Simulation summary

[DFT (PBEsol)] Na2H4AlO4Cl [P4/nmm, tetragonal], F_O center, site fraction 1/16: length of lattice vector a = 7.659 Å, unit-cell parameter c = 4.997 Å, ⟨d_NN⟩ at the dopant site = 1.277 Å, relative variation of the volume per atom = 3.721 %
[r2SCAN meta-GGA] Zn4Hg3Te7 [Cm, monoclinic]: length of lattice vector a = 19.50 Å, b-axis lattice constant = 4.450 Å, unit-cell parameter c = 10.91 Å, conventional-cell β = 112.1 degrees
[r2SCAN meta-GGA] YPd2Al [P63/mmc], Si substituting for Al, 1 in 8: length of lattice vector a = 4.337 Å, unit-cell parameter c = 9.149 Å, ⟨d_NN⟩ (dopant site, 6-fold coordination) = 2.568 Å, relative variation of the volume per atom = -0.463 %
[r2SCAN meta-GGA] beta-lead(IV) oxide, Si_Pb center, site fraction 1/8: length of lattice vector a = 4.984 Å, unit-cell parameter c = 3.275 Å, ⟨d_NN⟩ (dopant site, 6-fold coordination) = 1.907 Å, relative variation of the volume per atom = -4.444 %
[HSE06 hybrid DFT] wurtzite zinc sulphide [P63mc, hexagonal], Ti_Zn center, site fraction 1/18: length of lattice vector a = 3.850 Å, unit-cell parameter c = 6.296 Å, ⟨d_NN⟩ (dopant site, 4-fold coordination) = 2.460 Å, relative variation of the volume per atom = 1.101 %
[r2SCAN meta-GGA] WIr2In [P4/mmm], Pb substituting for In, 1 in 8: length of lattice vector a = 2.871 Å, unit-cell parameter c = 7.741 Å, ⟨d_NN⟩ (dopant site, 12-fold coordination) = 2.912 Å, relative variation of the volume per atom = 0.754 %
[r2SCAN meta-GGA] rock-salt hafnium mononitride [Fm-3m, cubic]: length of lattice vector a = 4.526 Å, ρ = 13.79 g/cm^3, ⟨d_NN⟩ = 2.263 Å, average distance d_avg from Hf to the 6 nearest atoms = 2.263 Å [experimental value: a = 4.52 Å (experimental value quoted from Structure Reports), density 13.8 g/cm³ (NaCl type, X-ray density)]
[r2SCAN meta-GGA] Al8Mo2Ti [Cm, monoclinic], W_Mo center (next to 12 Al), site fraction 1/10: length of lattice vector a = 9.240 Å, b-axis lattice constant = 3.710 Å, unit-cell parameter c = 9.938 Å, ⟨d_NN⟩ (dopant site, 12-fold coordination) = 2.783 Å, relative variation of the volume per atom = -0.022 %
[r2SCAN meta-GGA] α-AuTi, Pb_Au center, site fraction 1/16: length of lattice vector a = 3.338 Å, unit-cell parameter c = 6.122 Å, ⟨d_NN⟩ (dopant site, 14-fold coordination) = 3.051 Å, relative variation of the volume per atom = 1.359 %
[r2SCAN meta-GGA] TiNb5C6 [C2/m, monoclinic]: length of lattice vector a = 5.463 Å, b-axis lattice constant = 9.456 Å, unit-cell parameter c = 5.458 Å, ρ = 7.302 g/cm^3, ⟨d_NN⟩ = 2.212 Å, conventional-cell β = 109.5 degrees
[r2SCAN meta-GGA] WNbSi2C4 [P3m1, trigonal]: length of lattice vector a = 3.146 Å, unit-cell parameter c = 11.06 Å, ρ = 6.673 g/cm^3, ⟨d_NN⟩ = 1.938 Å, shortest nearest-neighbor distance = 1.890 Å
[r2SCAN meta-GGA] Mo [Im-3m], Ag substituting for Mo, 1 in 32: length of lattice vector a = 3.154 Å, ⟨d_NN⟩ (dopant site, 8-fold coordination) = 2.797 Å, relative variation of the volume per atom = 0.292 %
[r2SCAN meta-GGA] GaPdY2 [P4/mmm, tetragonal], Si_Ga center, site fraction 1/8: length of lattice vector a = 3.503 Å, unit-cell parameter c = 7.202 Å, ⟨d_NN⟩ (dopant site, 8-fold coordination) = 3.057 Å, relative variation of the volume per atom = -0.289 %
[r2SCAN+rVV10] 2H-tin(IV) sulfide, Co_Sn center, site fraction 1/9: length of lattice vector a = 3.644 Å, unit-cell parameter c = 5.697 Å, ⟨d_NN⟩ (dopant site, 6-fold coordination) = 2.307 Å, relative variation of the volume per atom = -5.344 %
[r2SCAN meta-GGA] NiAs-type aluminium phosphide [P63/mmc, hexagonal], Fe_Al center, site fraction 1/18: length of lattice vector a = 3.591 Å, unit-cell parameter c = 5.677 Å, ⟨d_NN⟩ (dopant site, 6-fold coordination) = 2.500 Å, relative variation of the volume per atom = -0.493 %
[r2SCAN meta-GGA] hexagonal delafossite CuYO2, Sb_Y center, site fraction 1/8: length of lattice vector a = 3.537 Å, unit-cell parameter c = 11.36 Å, ⟨d_NN⟩ (dopant site, 6-fold coordination) = 2.316 Å, relative variation of the volume per atom = 0.480 %
[r2SCAN meta-GGA] Ga2NP [Cm, monoclinic], Cd_Ga center (site 1 of 6), site fraction 1/12: length of lattice vector a = 18.61 Å, b-axis lattice constant = 3.467 Å, unit-cell parameter c = 5.850 Å, ⟨d_NN⟩ (dopant site, 3-fold coordination) = 2.261 Å, relative variation of the volume per atom = 2.168 %
[r2SCAN+rVV10] zirconium molybdate (ZrMo2O8) [C2/m, monoclinic], Hf_Zr center, site fraction 1/4 (remark: doubtful: the cells may differ in a second way, such as a distortion that only some of them made, so their differences needn't come from the stated change): length of lattice vector a = 10.24 Å, b-axis lattice constant = 5.856 Å, unit-cell parameter c = 5.634 Å, relative variation of the volume per atom = 7.559 %
[r2SCAN meta-GGA] VNbP [P31m, trigonal]: length of lattice vector a = 6.566 Å, unit-cell parameter c = 3.346 Å
[r2SCAN meta-GGA] InScMgCa [F-43m, cubic], Zr_Sc center, site fraction 1/8: length of lattice vector a = 7.388 Å, ⟨d_NN⟩ (dopant site, 8-fold coordination) = 3.179 Å, relative variation of the volume per atom = -0.353 %
[r2SCAN meta-GGA] GaInAsSb [Cm, monoclinic], Te_Sb center (next to 2 Ga and 2 In), 16.7% Te doping: length of lattice vector a = 16.00 Å, b-axis lattice constant = 4.378 Å, unit-cell parameter c = 10.30 Å, ⟨d_NN⟩ (dopant site, 4-fold coordination) = 2.821 Å, relative variation of the volume per atom = 0.924 %
[r2SCAN meta-GGA] Co7Y3Si2 [C2/m, monoclinic], Al_Si center, site fraction 1/6: length of lattice vector a = 8.879 Å, b-axis lattice constant = 5.129 Å, unit-cell parameter c = 8.258 Å, ⟨d_NN⟩ (dopant site, 6-fold coordination) = 2.427 Å, relative variation of the volume per atom = 0.680 %
[r2SCAN meta-GGA] ZrCu2Rb2S4 [C2/m, monoclinic]: length of lattice vector a = 14.02 Å, b-axis lattice constant = 3.834 Å, unit-cell parameter c = 7.738 Å, ρ = 4.350 g/cm^3, ⟨d_NN⟩ = 2.559 Å, conventional-cell β = 108.2 degrees
[r2SCAN meta-GGA] NiCuTi6 [P4/mmm, tetragonal]: length of lattice vector a = 2.917 Å, unit-cell parameter c = 7.245 Å, ρ = 5.514 g/cm^3, ⟨d_NN⟩ = 2.694 Å, average distance d_avg from Cu to the 12 nearest atoms = 2.733 Å, average distance d_avg from Ni to the 12 nearest atoms = 2.733 Å